Calculated properties

ScP (scandium phosphide) [P6_3/mmc]; PBEsol; theoretical E_gap 0.00 eV; vs measured: ScP (Fm-3m): band gap = 1.1 eV
TiSn3S8 (titanium tin sulfide) [R-3m], cell parameters taken from ZrSn3S8; HSEsol; theoretical E_gap 1.22 eV
Ga4TeSe2S [Cm], biaxial ε∥ = +2.4%, (001) plane; HSE06@PBE; theoretical E_gap 1.06 eV
SrPd2As2 (strontium palladium arsenide) [I4/mmm], +3% biaxial strain parallel to (001), zero out-of-plane strain; revTPSS; theoretical E_gap 0.00 eV; vs measured: unstrained SrPd2As2 (ThCr2Si2 type, collapsed tetragonal, I4/mmm): band gap = 0 eV (a metal, no gap)
NbW2ReS8 [Pmm2], -1.6% biaxial strain in the (010) plane; LDA; theoretical E_gap 0.00 eV
Li8Te3O [Pm-3m]; r2SCAN; theoretical E_gap 1.98 eV
D023 HfAl3 [I4/mmm], biaxial ε∥ = +2.25%, (100) plane; PBE; theoretical E_gap 0.00 eV; vs measured: unstrained HfAl3 (I4/mmm): band gap = 0 eV (metallic, no gap)
HfTiS4 (hafnium titanium sulfide) [P-3m1], biaxial ε∥ = -2%, (0001) plane; HSE06; theoretical E_gap 0.73 eV
H2FeO2 [P-3m1]; rev-vdW-DF2; theoretical E_gap 0.00 eV
SnGa4Se7 (tin gallium selenide) [Pc], under uniaxial strain of +1% in the [001] direction; r2SCAN; theoretical E_gap 2.07 eV; vs measured: unstrained SnGa4Se7 (monoclinic, Pc): band gap = 2.55 eV (single crystal)
CuIn2Al3O8 [Cm]; r2SCAN; theoretical E_gap 0.00 eV
BiCu3S3 (bismuth copper sulfide) [R-3], biaxial ε∥ = +1.6%, (0001) plane; PBEsol; theoretical E_gap 0.45 eV; vs measured: unstrained BiCu3S3 (P212121): optical gap = 1.4 eV (direct forbidden Tauc fit, optical absorption)
Re2SSe3 [P-6m2], on the lattice of W2SSe3; PBE+D3(BJ); theoretical E_gap 0.00 eV
Pb2SSe [R-3m]; PBEsol; theoretical E_gap 0.17 eV; vs measured: PbS0.5Se0.5 (alloy, Fm-3m): band gap = 0.33 eV (300 K)
Cd3HgSe4 (cadmium mercury selenide) [P-43m]; HSE06@PBE; theoretical E_gap 0.97 eV
GeSi5 [Imm2], +2% uniaxial strain along [001]; GW (G0W0 from PBE); theoretical E_gap 0.92 eV
YPaO4 [I41/amd], +3% biaxial strain in the (001) plane; r2SCAN+D3(BJ); theoretical E_gap 3.00 eV
Sr2ZrTiO6 [Amm2]; PBEsol; theoretical E_gap 2.76 eV
SnGeSi2O8 [P2/m]; HSE06@PBE; theoretical E_gap 4.01 eV
As3Ga3N4Sb2 [P3m1], at 1 GPa; r2SCAN+rVV10; theoretical E_gap 0.00 eV
CrH2 (chromium hydride) [I4/mmm]; PBEsol; theoretical E_gap 0.00 eV
Ge2SSe [Pmn2_1]; rev-vdW-DF2; theoretical E_gap 0.78 eV; vs measured: Ge2SSe (alloy, Pnma): band gap = 1.28 eV (optical absorption)
Ag2TaNbO6 [R3], at 6 GPa; HSEsol; theoretical E_gap 2.68 eV
Al4P2AsSb [Cm], +3% uniaxial strain along [010]; GLLB-SC; theoretical E_gap 1.63 eV